DFT results

1. BaSrTi2O6 in Cm, +5.4% shear strain between [100] and [010]: DFT (PBE) calculated band gap E<sub>g</sub> 2.1 eV [measured: Ba0.5Sr0.5TiO3 (alloy, Pm-3m): optical gap 3.2 eV (film, spin-coated at 8000 rpm on Si, annealed at 850 C, Tauc plot from reflectance)]
2. Ga<sub>5</sub>AlP<sub>6</sub> in P3m1, +1% uniaxial strain along [1-100]: MACE-MPA-0 (machine-learned potential) strain energy 0.720 meV per atom, σ (uniaxial, tension positive) 1.106 GPa
3. RbNiPbO4 in Pnma: PBE+U enthalpy of formation -1.1 eV atom⁻¹
4. L12-ordered PtFe<sub>3</sub>: DFT (PBEsol) ρ 12.21 g/cm3, mean nearest-neighbour (NN) spacing 2.593 Å, a 3.667 Å, mean bond length between the Fe site and its 12 nearest neighbours 2.593 Å [measured: a = 3.727 Å]